DFT results

Calculations on LiCrS2 (P-3m1) with r²SCAN+rVV10 yield a formation energy of -1.3 eV/atom.
Calculations on Cr2NbN3 (P-6m2) with r2SCAN yield a formation energy of -1.0 eV/atom.
With PBEsol, we obtain for BaIr2P2 (I4/mmm) a computed band gap of 0.0 eV.
With a constant relaxation time in r²SCAN with spin-orbit coupling, we obtain for Cu2SiSe3 (Imm2) (temperature: 600, doping: 20) a Seebeck coefficient with 10²⁰ electrons per cm³ at 600 K from the bands alone of -75 μV/K and a Seebeck coefficient with 10²⁰ holes per cm³ at 600 K from the bands alone of 16 μV/K.
Calculations on KSrP (Pnma) with HSE06 yield a computed band gap of 2.3 eV.
With DD-r²SCANH, we obtain for T2-MgAl2C2 (P-3m1) an excess of the least direct gap over the band gap by DD-r2SCANH of 1.33 eV.
Calculations on Na4BaBi2 (R-3m) with r2SCAN yield a density of 4.63 g/cm³, an energy above competing phases of 13 meV/atom and a cohesive energy of 2.25 eV/atom.
Calculations on GaAlSb2 (Pmc2_1) with r²SCAN+rVV10 yield a magnetic moment of 0.0 μB/atom.
Calculations on Sn2I3Br (Pmn2_1) with r²SCAN+rVV10 yield a density of 5.21 g/cm³ and a cohesive energy of 2.71 eV/atom.
With r²SCAN, of the electrons alone, at long wavelengths, we obtain for RbBaBr3 (R3c) a birefringence of 0.014 and a refractive index of 1.609.
With r2SCAN, we obtain for IrCuBe2 (P4/mmm) a magnetic moment of 0.0 μB/atom.
Calculations on IrPtB (P-3m1) with time-dependent LDA yield a main peak of electron energy loss by TDDFT of 31.4 eV.
With r²SCAN+rVV10, we obtain for Co2TaTe2 (Pnma) a largest atomic moment of 1.12 μB, a magnetisation of 0.00 T, a size of the spin polarisation at Fermi level of 0.0 % and a lead of parallel spins over the best other order of -20 meV per magnetic atom.
With r²SCAN, from the optical spectrum, we obtain for YPtGa (Pnma) a plasma energy of the free electrons of 4.10 eV.
With r²SCAN+rVV10, we obtain for yttrium(III) iodide (R-3) a formation energy of -1.6 eV/atom. In the lab, YI3 (R-3) shows a formation enthalpy of -598 kJ/mol, or -1.55 eV/atom (298 K).
Calculations on ErMoC2 (Pnma) with isotropic Eliashberg theory in r²SCAN yield a superconducting temperature by isotropic Eliashberg theory of 3.0 K.
With r2SCAN, we obtain for BaSrO2 (I4_1/amd) a density of 5.54 g/cm³, an energy above competing phases of 29 meV/atom and a cohesive energy of 5.22 eV/atom.
Calculations on Cs2PoBr6 (P-3m1) with DD-r²SCANH with spin-orbit coupling yield a computed band gap of 3.1 eV.
Calculations on Zn2TiON2 (Cmc21) with HSE06 yield a computed band gap of 3.4 eV.
With r2SCAN, we obtain for LaRh2Si (Cmcm) a root-mean-square Fermi velocity of 4.33 10⁵ m/s.
With a fit to the RPA's screening (on r²SCAN's bands), we obtain for CaGa2I4 (C2/m) an inverse range of the screening of 1.13 Å⁻¹.
With r2SCAN, we obtain for KAuTe (Pmma) a formation energy of -0.8 eV/atom.
With r2SCAN, we obtain for LiTiPt2 (Fm-3m) a density of 12.90 g/cm³, an energy above competing phases of 40 meV/atom, a cohesive energy of 5.29 eV/atom and a states at Fermi level of 0.60 per eV per atom.
Calculations on dithallium tritelluride (Immm) with r2SCAN yield a magnetic moment of 0.0 μB/atom.
Calculations on Ca2CeSi5 (Amm2) with r2SCAN yield a largest atomic moment of 0.83 μB, a magnetisation of 0.00 T, a size of the spin polarisation at Fermi level of 0.0 % and a lead of parallel spins over the best other order of -40 meV per magnetic atom.
Calculations on CeThN2Te (Cmmm) with r2SCAN yield a magnetic moment of 0.0 μB/atom.
Calculations on K3NaW2O8 (P-3m1) with r2SCAN yield a formation energy of -2.4 eV/atom.
Calculations on cubic double perovskite Sr2CdWO6 (Fm-3m) with an optimally tuned hybrid (PBE-based, with a spin-orbit correction) yield a computed excess of the least direct gap over the band gap, by the optimally tuned hybrid of 0.08 eV.
With r2SCAN, we obtain for Na5Ir2(HF2)F10 (C2) (nonmagnetic calculation) a volume of 12 Å³/atom.
With r2SCAN, we obtain for TiIrSi (Pnma) a Fermi velocity of 2.07 10⁵ m/s.
Calculations on gallium orthophosphate (I-4) with r2SCAN yield a computed least direct gap of 5.84 eV. In experiments on GaPO4 (P3121), the band gap is 7.1 eV.
Calculations on PtSeS (F-43m) with r²SCAN+rVV10 yield a hole mass in the heaviest direction of 2.542 mₑ, a holes' distance to the next band at their edge of 0.24 eV and a limited density-of-states mass of the electrons of 0.74 mₑ.